Within r²SCAN, MgZn2Te3 (space group Cmc21) is found to have a mean atomic volume of 30.3 Å^3/atom.
A (210) slab of ordered ZnSiSb0.5As1.5 (space group C2) was studied in r²SCAN+rVV10, where its surface energy per unit area equals 0.88 J m-2.
Within HSE06+D3, MgSb2Se4 (space group C2/m) (temperature: 300) is found to have a lattice thermal conductivity along the c axis at room temperature (BTE, HSE06) of 0.97 W m⁻¹ K⁻¹.
Within HSE06, Tb2TeS2 (space group Pnma) (remark: 4f levels left out) is found to have a calculated direct band gap of 0.69 eV.
A (11-20) slab of Co3W (space group P-6m2) was studied in r²SCAN, where its surface energy per unit area equals 2.17 J m-2.
ZnLaCsTe3 (space group Cmcm) was studied in Boltzmann equation in r²SCAN, where its proportion of κ_L due to wave-like phonon tunnelling at room temperature (Boltzmann equation, r2SCAN) equals 12.87 %, its κ_L anisotropy (max/min) at room temperature from the r²SCAN phonon BTE equals 4.31, its lowest directional κ_L at room temperature (r2SCAN, phonon BTE) equals 0.27 W m⁻¹ K⁻¹, its mean relative phonon linewidth at room temperature (BTE, r2SCAN) equals 3.94 % and its avg. lattice thermal conductivity (LTC) at room temperature with the r2SCAN meta-GGA equals 0.70 W m⁻¹ K⁻¹.
Within derived from HSE06, and from the Bethe-Salpeter equation (on r²SCAN's bands, from G0W0's gap), with any spin-orbit correction, ZrGe2O6 (space group P-31m) is found to have a lowest bright exciton energy (incl. any SOC shift) of 5.42 eV.
AlScMgO4 (space group R3m) was studied in r²SCAN+rVV10, where its maximum phonon frequency ω_max at the Gamma point (no NAC) equals 740 cm⁻¹, its dominant Raman peak position (700–1400 cm⁻¹ window) equals 740 cm⁻¹, its Raman efficiency of the most intense line between 700 and 1400 cm⁻¹ equals 6.1 10⁻⁹ per cm and steradian, its peak area of the strongest Raman mode in the 700–1400 cm⁻¹ region normalized to the area of the entire spectrum equals 9 % and its total Raman scattering efficiency in the 700–1400 cm⁻¹ range (excluding LO modes) equals 6.1 10⁻⁹ per cm and steradian. Measurements on AlScMgO4 (alloy, R-3m) find a highest zone-centre phonon of 840 cm⁻¹ (polarised Raman scattering).
Within r²SCAN+U, SrV2O6 (space group Pnma) is found to have a mean atomic volume of 12.5 Å^3/atom. In experiments on it, the volume is 12.49 Å³/atom (diffraction).
Within r²SCAN+rVV10, Ga11Ca3 (space group Immm) is found to have a compression modulus of 59 GPa.
Within Boltzmann equation in r²SCAN+rVV10, BeTl2GeTe4 (space group I-42m) is found to have a mean relative phonon linewidth at room temperature (BTE, r2SCAN) of 11.81 %.
AuScS2 (space group R-3m) was studied in G₀W₀@r²SCAN (with r²SCAN's spin-orbit coupling added), where its calculated direct bandgap E_g,dir (G0W0 with SOC) equals 3.37 eV and its calculated difference between the direct and fundamental band gaps (G0W0+SOC) equals 0.94 eV.
Within HSE06, Al2AgLiSe4 (space group I-4) (temperature: 300) is found to have a lattice thermal conductivity along the c axis at room temperature (BTE, HSE06) of 2.60 W m⁻¹ K⁻¹.
Within r²SCAN+rVV10, for the best-conducting or the mean polarisation, Ti8C3N4 (space group P4_332) (remark: above a zero of ε1 at 0.42 eV that is too damped to count) is found to have an E_pl of the lowest plasmon mode (best-conducting or average polarization) of 12.49 eV.
Er2ZnGe4 (space group Amm2) was studied in r²SCAN+rVV10, where its frequency of the lowest-lying optic mode at the zone centre equals -88 cm⁻¹ and its maximum phonon frequency ω_max at the Gamma point (no NAC) equals 286 cm⁻¹.
Within PBE0, HfCaBr6 (space group R-3) is found to have a calculated direct band gap of 5.10 eV, a calculated band gap including spin-orbit coupling of 4.81 eV, a D_calc of 4.41 g/cc and a formation energy ΔE_cp relative to the most competing phases of 43 meV atom⁻¹.